Simulation summary

LDA gives InGa<sub>2</sub>AlP<sub>4</sub> (Pm) (uniaxial strain ε = +2% along [001]) a computed energy gap of 0.99 eV.
Measurements on unstrained CaF2 (Fm-3m) find an optical gap of 11.11 eV (single crystal, synchrotron normal-incidence reflectance). GW (G0W0 from PBE) predicts that CaF2 (Fm-3m) (+2.4% biaxial strain in the (001) plane) has a computed energy gap of 10.24 eV.
In the lab, GeS (Pnma) shows a band gap of 1.59 eV (single crystal, room-temperature absorption). HSE03 predicts that GeS (P6<sub>3</sub>/mmc) has a computed energy gap of 0.00 eV.
PW91 gives PbTi<sub>2</sub>SnO<sub>6</sub> (P4/mmm) a computed energy gap of 1.26 eV.
LDA gives HfSiC<sub>2</sub> (P6<sub>3</sub>mc) (under an applied pressure of 2.5 GPa) a computed energy gap of 0.99 eV.
LDA+U predicts that a two-dimensional crystal of CdSnBr<sub>6</sub> has a computed energy gap of 2.06 eV.
SCAN predicts that CoNiAl<sub>2</sub> (Pmm2) has a computed energy gap of 0.00 eV.
GW (G0W0 from PBE) predicts that HfPtSi (F-43m) (+1% (110) biaxial strain) has a computed energy gap of 1.49 eV.
r²SCAN+rVV10 gives Ni<sub>4</sub>GeSn (P-6m2) a computed energy gap of 0.00 eV.
HSE06 predicts that barium tin tetrafluoride (P4/nmm) (-2.4% (001) biaxial strain) has a computed energy gap of 4.50 eV.
In the lab, MgZnO2 (alloy, P63mc) shows a band gap of 4.5 eV (film). HSE06@PBE predicts that MgZnO<sub>2</sub> (P3m1) (P3m1-ordered, unlike-pair fraction 33%) has a computed energy gap of 3.27 eV.
LAK gives IrCu (R-3m) (constrained to the CoCu lattice) a computed energy gap of 0.00 eV.
As measured, unstrained CdSnO3 (Pnma) has a band gap of 3.0 eV (powder). HSE06+D3(BJ) predicts that CdSnO<sub>3</sub> (R32) (constrained to the ZnSnO<sub>3</sub> lattice) has a computed energy gap of 2.69 eV.
mBJ predicts that YSc<sub>3</sub>AlN<sub>5</sub> (Imm2) (+2.4% (010) biaxial strain) has a computed energy gap of 1.20 eV.
HSE06 predicts that Cu<sub>2</sub>TeSe (P-6m2) has a computed energy gap of 0.00 eV.
HSE06@PBE gives SnMgO<sub>2</sub> (P4mm) a computed energy gap of 2.29 eV.
HSE06@PBE gives CdZnHf<sub>4</sub>O<sub>10</sub> (Amm2) a computed energy gap of 5.26 eV.
GW (G0W0 from LDA) predicts that RbNaHI (P4mm) has a computed energy gap of 5.28 eV.
GW (G0W0 from LDA) gives HfZrO4 (P-4m2) (+2.4% biaxial strain in the (001) plane) a computed energy gap of 5.59 eV.
revPBE predicts that Si6Ge5Sn (P3m1) has a computed energy gap of 0.28 eV.
PBEsol predicts that InGa<sub>3</sub>Al<sub>2</sub>N<sub>6</sub> (Pm) (uniaxial strain ε = +2% along [010]) has a computed energy gap of 1.51 eV.
PBE0 predicts that InGaAlP<sub>3</sub> (P3m1) has a computed energy gap of 2.71 eV.
As measured, ZnTiO3 (R-3) has a band gap of 3.1 eV. PBEsol predicts that LiNbO3-type ZnTiO<sub>3</sub> has a computed energy gap of 2.84 eV.
Measurements on Ga2PAs (alloy, F-43m) find a band gap of 2.0 eV (300 K). r²SCAN+D3(BJ) predicts that Ga<sub>2</sub>PAs (F-43m) has a computed energy gap of 1.47 eV.
Measurements on unstrained BaZrO3 (cubic perovskite, Pm-3m) find a band gap of 4.76 eV (UV-visible transmittance). HSE06@PBE predicts that cubic BaZrO<sub>3</sub> (constrained to the SrZrO<sub>3</sub> lattice) has a computed energy gap of 5.13 eV.
HSE06@PBE predicts that CaGa<sub>2</sub>P<sub>2</sub> (P6<sub>3</sub>/mmc) ((0001) in-plane biaxial strain of +2.4%, no out-of-plane cell relaxation) (remark: doubtful: the step to a band edge, which was taken from another method's bands, may not hold here) has a computed energy gap of 0.62 eV.
Experimentally, LaZnAsO (tetragonal ZrCuSiAs-type, P4/nmm) at ambient pressure has a band gap of 1.5 eV (quoted from earlier work). LDA predicts that LaZnAsO (P4/nmm) (under an applied pressure of 4 GPa) has a computed energy gap of 0.30 eV.
LAK predicts that NiPd<sub>2</sub>In (F-43m) has a computed energy gap of 0.00 eV.
HSE06@PBE gives a two-dimensional crystal of W<sub>2</sub>Se<sub>3</sub>Te (uniaxial strain of +3% in the sheet plane, transverse to the shortest primitive vector, no Poisson relaxation) a computed energy gap of 1.90 eV.
PBE predicts that perovskite SrCoO<sub>3</sub> has a computed energy gap of 0.00 eV.
Experiment gives unstrained AgHgAsS3 (Cc) a band gap of 1.9 eV (powder). HSE06@PBE gives laffittite (AgHgAsS<sub>3</sub>) (-4.5% (001) biaxial strain) a computed energy gap of 2.17 eV.
PBE gives ZrTiV<sub>2</sub>Co<sub>4</sub>Si<sub>4</sub> (Pm) (+1% (001) biaxial strain) a computed energy gap of 0.00 eV.